DFT results

Task: estimate the PBEsol result for the (010) surface plane of hafnium platinum germanide (Hf<sub>2</sub>PtGe<sub>2</sub>) [No. 12] (6.1 Å slab).
Answer: electronic density of states near the Fermi level (within about 0.2 eV) 0.761 states/eV per atom

Task: estimate the SevenNet-0 (machine-learned potential) result for the A-type Tb<sub>2</sub>O<sub>3</sub> (0001) surface (17.3 Å slab).
Answer: surface energy per unit area 0.8 J m-2

Task: estimate the r²SCAN+rVV10 result for the (110) surface of Mn3Ni2 [P4/mmm] (7.8 Å film).
Answer: work function 4.5 eV

Task: estimate the r2SCAN result for Zr<sub>3</sub>Si<sub>2</sub>Ge [No. 15].
Answer: electronic density of states near the Fermi level (within about 0.4 eV) 0.334 states/eV per atom and ZrSi–ZrGe mixing energy (Cmcm endmembers as reference) 7.482 meV atom⁻¹

Task: estimate the PBEsol result for a neutral Te vacancy in MgPd7Te2 [I4/mmm] (30-atom cell).
Answer: electronic density of states near the Fermi level (within about 0.4 eV) 0.494 states/eV per atom

Q: What does HSE06 give for As substituting for Ge in Ni2Ge [P63/mmc] (1 in 12)?
A: The electronic density of states near the Fermi level (within about 0.4 eV) is 0.390 states/eV per atom.

Task: estimate the PET-MAD-S 1.6 (machine-learned potential) result for the Zr-Sc-Sn compound ZrSc<sub>2</sub>Sn [No. 123].
Answer: bulk modulus B<sub>0</sub> 74 GPa

Task: estimate the MS-B86bl result for the InTeS (110) surface [No. 14] (8.4 Å slab).
Answer: work function 4.9 eV

Q: What does r2SCAN give for the (11-20) surface of BaPd2Ge [P63/mmc] (6.6 Å film)?
A: The work function is 3.0 eV.

Q: What does PET-OMAD-S+D3(BJ) (machine-learned potential) give for Cd<sub>2</sub>SrBaCs<sub>4</sub>As<sub>4</sub> [No. 121]?
A: The atomic volume is 33 Å³/atom.

Task: estimate the r2SCAN result for Te substituting for Ir in IrN2 [P21/c] (1 in 16) (remark: doubtful).
Answer: calculated width of the largest electronic gap close to E<sub>F</sub> 0.291 eV

Q: What does PBEsol give for CsHS2O7 [P-1]?
A: The formation enthalpy is -1.5 eV atom⁻¹.

Q: What does rev-vdW-DF2 give for Pt<sub>2</sub>NbSeS<sub>2</sub>Te<sub>3</sub> [No. 8]?
A: The electronic density of states near the Fermi level (within about 0.4 eV) is 0.534 states/eV per atom and the NbPt<sub>2</sub>Se<sub>3</sub>Te<sub>3</sub>–NbPt<sub>2</sub>S<sub>3</sub>Te<sub>3</sub> mixing energy (Cm endmembers as reference) is -8.011 meV atom⁻¹.

Q: What does r²SCANh give for potassium osmium fluoride (KOsF<sub>6</sub>) [No. 166]?
A: The net spin moment is 0.4 Bohr magnetons per atom.

Q: What does SOGGA give for ytterbium iron sulfide (Yb<sub>2</sub>FeS<sub>4</sub>) [No. 141] (remark: 4f moments left out)?
A: The electronic density of states near the Fermi level (within about 0.4 eV) is 0.512 states/eV per atom, the spin polarization around the Fermi energy is -96.52 % and the highest spin magnetic moment among all atomic sites is 3.197 Bohr magnetons.

Task: estimate the PBEsol+DMFT result for HfIrCoIn [F-43m].
Answer: largest local d moment surviving at long times in the paramagnet 0.784 Bohr magnetons, largest instantaneous d-shell moment m<sub>inst</sub> 1.544 Bohr magnetons and quasiparticle mass enhancement 2.466

Q: What does LDA give for Ti substituting for In in InGa3As2Sb2 [C2] (1 in 4) (remark: doubtful: it includes the strain energy of another functional's geometry)?
A: The substitutional energy is 0.9 eV.

Q: What does PET-OMat-S (machine-learned potential) give for the (010) surface of Ca3Al2Ge4 [C2/m] (8.2 Å film)?
A: The surface energy per unit area is 0.8 J m-2.

Q: What does r2SCAN give for a Rh<sub>Zr</sub> center in rock-salt ZrN [No. 225] (1/16 substitution) (remark: doubtful)?
A: The substitutional energy is 4.4 eV.

Task: estimate the EAM (force field) result for the (001) surface plane of Ta-Mo compound Ta<sub>4</sub>Mo<sub>3</sub> [No. 12] (14.1 Å slab).
Answer: surface energy per unit area 2.4 J m-2

Task: estimate the B1WC result for a Ni<sub>Zn</sub> center in ZnSiO<sub>3</sub> ilmenite (1/8 substitution).
Answer: calculated width of the largest electronic gap close to E<sub>F</sub> 4.696 eV, calculated occupied-unoccupied gap 4.696 eV, total magnetization of the cell 2 Bohr magnetons and highest spin magnetic moment among all atomic sites 1.681 Bohr magnetons

Q: What does r2SCAN give for the barium lanthanum ruthenium oxide Ba₂LaRuO₆ [Fm3̄m, no. 225] (remark: not the ground state)?
A: The highest spin magnetic moment among all atomic sites is 1.816 Bohr magnetons.
As measured, Ba2LaRuO6 (P-1) has an ordered moment of 1.96 μB (powder, for Ru, neutron diffraction).

Q: What does r2SCAN give for scandium indium sulfide (ScIn<sub>2</sub>S<sub>4</sub>) [No. 74]?
A: The electronic density of states near the Fermi level (within about 0.4 eV) is 0.403 states/eV per atom.

Task: estimate the r²SCAN+rVV10 result for the (100) surface of CsK2OsO4 [I-4m2] (16.0 Å film).
Answer: highest spin magnetic moment among all atomic sites 0.493 Bohr magnetons

Task: estimate the WC result for a Sc<sub>Sr</sub> center in strontium tungsten oxide (SrWO<sub>4</sub>) [No. 15] (1/4 substitution) (remark: doubtful: the moment doesn't fit the electron count, so bands are partly filled on this k-mesh).
Answer: total magnetization of the cell 0.873 Bohr magnetons and highest spin magnetic moment among all atomic sites 0.468 Bohr magnetons

Q: What does N12-SX give for CaBaB<sub>4</sub>F<sub>16</sub> [No. 12] (remark: doubtful)?
A: The direction-averaged hole mass m<sub>h</sub> (harmonic mean) is 4.519 m₀.

Task: estimate the r²SCAN+rVV10 result for a Fe<sub>Mg</sub> center in trirutile-type Ta<sub>2</sub>MgO<sub>6</sub> (1/4 substitution).
Answer: total magnetization of the cell 4 Bohr magnetons and highest spin magnetic moment among all atomic sites 3.547 Bohr magnetons

Q: What does HSE06 give for the Ni-Cu-In compound NiCu<sub>5</sub>In<sub>2</sub> [No. 123]?
A: The electronic density of states near the Fermi level (within about 0.4 eV) is 0.281 states/eV per atom.

Q: What does PBEsol give for the (100) facet of orthorhombic Ir₂TbB₂ [Fddd] (d_slab = 8.7 Å)?
A: The surface energy per unit area is 2.1 J m-2.

Task: estimate the HSE03 result for a freestanding sheet of lutetium lead chloride (Lu<sub>2</sub>PbCl<sub>2</sub>) [No. 166] (1-layer).
Answer: ionization potential (IP) 3.4 eV

Task: estimate the LDA result for ZrO2 [Pbcn].
Answer: calculated band gap 4.2 eV
In experiments on ZrO2 (P21/c), the band gap is 5.5 eV.

Q: What does HSE06 give for the Mg-Ti-Zn compound MgTiZn<sub>6</sub> [No. 123]?
A: The electronic density of states near the Fermi level (within about 0.4 eV) is 0.445 states/eV per atom.